1. rhombohedral SrThI₆ in R3̄: DFT (PBEsol) (remark: doubtful) me* 4.02 m₀
2. Zr2Te3SeCl4 in Cm: r2SCAN0 calculated band-gap energy 2.31 eV
3. LaCoNiAs2 in I-4m2, -2% uniaxial strain along [001]: r2SCAN meta-GGA (remark: doubtful: it relaxed to a cell whose proportions differ from the given one's by over 8%) average DOS within approximately ±0.2 eV of the Fermi level 0.446 states/eV per atom, degree of spin polarisation around EF -1.83 %, maximum spin magnetic moment on a single atom 1.427 Bohr magnetons, E_strain 1.250 meV atom⁻¹, longitudinal stress in uniaxial tension (+) or compression (−) -1.194 GPa
4. tetragonal Ba₄BiTe₂Br in I4/mmm, at the lattice parameters of Sr₄BiTe₂Br: GAM (remark: without LO-TO splitting) ω_max(Γ) 125 cm⁻¹
5. Cu2Sb-type MnAlGe in P4/nmm, +1% strain applied along the [001] axis: r2SCAN+rVV10 average DOS within approximately ±0.2 eV of the Fermi level 0.317 states/eV per atom, degree of spin polarisation around EF 47.90 %, maximum spin magnetic moment on a single atom 2.591 Bohr magnetons, E_strain 1.124 meV atom⁻¹, longitudinal stress in uniaxial tension (+) or compression (−) 2.386 GPa; vs measured: unstrained MnAlGe (P4/nmm): ordered moment = 1.4 μB (powder, for Mn, neutron diffraction)
6. L21 TiCu₂Al, (110) in-plane biaxial strain of +2%: r2SCAN meta-GGA mass density 6.109 g/cc, mean nearest-neighbour distance 2.580 angstrom, shortest Cu–neighbor distance in the first coordination shell 2.575 angstrom, distance from copper to the furthest atom in its first coordination sphere 2.651 angstrom, strain along the (110) plane normal -1.334 %
7. orthorhombic TiTaW₆ in Amm2: r2SCAN+SOC cell volume per atom 16.1 A^3/atom
8. trigonal GaBP₂ in P3m1: PET-OMat-S (machine-learned potential) lowest zone-center optical phonon frequency (negative if imaginary) 65.35 cm⁻¹
9. orthorhombic Ru₂PtNi in Cmmm, (100) in-plane biaxial strain of +2.4%: r2SCAN meta-GGA unit-cell parameter a 5.144 angstrom, lattice parameter b 7.835 angstrom, lattice constant c 2.719 angstrom, mass density 13.82 g/cc, mean nearest-neighbour distance 2.572 angstrom, shortest Pt–neighbor distance in the first coordination shell 2.572 angstrom
10. Hf3TaN in Pm-3m: MACE-MPA-0 (machine-learned potential) (remark: without LO-TO splitting) ω_max(Γ) 482 cm⁻¹
11. hexagonal Co₃N: r2SCAN meta-GGA (remark: doubtful: the result may have an error that comes from the set-up or the analysis) lowest zone-center optical phonon frequency (negative if imaginary) -673.2 cm⁻¹
12. orthorhombic SnCSi in Imm2, (001) in-plane biaxial strain of +2.4%: DFT-LDA calculated band-gap energy 0.00 eV
13. rhombohedral Li₃WO₃F₃ in R3: DFT (PBEsol) εs 10.8
14. tetragonal Zn₄SnSiO₈ in I4̄: ωB97X calculated min. direct gap 8.584 eV
15. GaAl4N5 in Imm2: r2SCAN meta-GGA unit-cell parameter a 3.109 angstrom, lattice parameter b 15.54 angstrom, lattice constant c 4.393 angstrom, mass density 3.875 g/cc, mean nearest-neighbour distance 1.894 angstrom
16. tetragonal AgAu₂AsS₄ in I4̄2m: DFT (PBEsol) (remark: without LO-TO splitting) ω_max(Γ) 300 cm⁻¹
17. monoclinic NaHS in P2₁/m, at the lattice parameters of NaHSe: HSE06+BSE lowest direct exciton binding energy 0.686 eV, lowest dipole-allowed exciton energy 3.275 eV, refractive index n at 589 nm with electron-hole interaction 2.062
18. TiSi4TaC6 in P3m1: DFT (PBEsol) isotropic shear modulus μ (Hill approximation) 99.82 GPa, Young's modulus E in the Hill approximation 257.6 GPa, C11 398.0 GPa, C12 116.3 GPa, C13 100.8 GPa, C33 410.8 GPa
19. monoclinic Hg₃In₃AsP₂Se₃ in Cm: PET-OMat-S (machine-learned potential) transverse wave speed cT in a polycrystalline solid 1.821 km s⁻¹, elastic Debye temperature θD 197.2 K
20. orthorhombic Cu₃TaS₂Te₂ in Cmm2, +3% strain applied along the [010] axis: r2SCAN meta-GGA calculated min. direct gap 1.952 eV
21. ScTaO4 in C2/c: r2SCAN+D3(BJ)-ATM calculated band-gap energy 4.27 eV
22. tetragonal LiO in P4₂/mnm, +0.8% strain applied along the [100] axis: HSE06 hybrid DFT calculated min. direct gap 5.948 eV, E_strain 0.026 meV atom⁻¹, longitudinal stress in uniaxial tension (+) or compression (−) 0.132 GPa; vs measured: unstrained LiO (P63/mmc): optical gap = 3.0 eV (powder, 295 K, UV/Vis diffuse reflectance)
23. KNO3 in R3m: DFT (PBEsol) unit-cell parameter a 5.410 angstrom, lattice constant c 9.008 angstrom, mass density 2.206 g/cc, mean nearest-neighbour distance 1.563 angstrom; vs measured: a = 5.433, c = 8.825 Å (single crystal, 123 K, single-crystal X-ray diffraction); KNO3 (α, Pnma): density = 2.11 g/cm³ (289 K)
24. monoclinic LiHg₂TlSe₂O₂ in C2: r2SCAN meta-GGA average distance from the O site to its 4 nearest neighbors 2.184 angstrom
25. Al2PAs in P-4m2: PBEsol on HSE06 bands + spin-orbit coupling electron mobility (directional average, 300 K) 674.7 cm²/(V s), in-plane (basal) electron mobility at room temperature 564.0 cm²/(V s), mobility of electrons parallel to the c axis at room temperature 896.1 cm²/(V s), Tr(μh)/3 at room temperature 159.0 cm²/(V s), basal-plane μp at room temperature 165.9 cm²/(V s)
26. NaCsSeO4 in I-4: MS-B86bl me* 0.70 m₀
27. cubic Bi₃InO in Pm3̄m: DFT-LDA cell volume per atom 23.9 A^3/atom
28. rhombohedral AuInSn in R3̄m: r2SCAN meta-GGA cell volume per atom 24.4 A^3/atom
29. moganite (SiO₂), (010) in-plane biaxial strain of +1%: MACE-MPA-0 (machine-learned potential) E_strain 0.924 meV atom⁻¹, mean in-plane stress σ∥ (positive = tensile) 1.222 GPa
30. V2In in I4/mmm, -2% biaxial strain in the (001) plane: PET-MAD-S 1.6 (machine-learned potential) cell volume per atom 15.5 A^3/atom
31. W2P3 in P-6m2: DFT (PBEsol) (remark: doubtful) ρλ figure of merit for c-axis transport 37.53 10⁻¹⁶ Ω m²
32. GeSi3 in I-42d: HSE06 hybrid DFT calculated band-gap energy 1.09 eV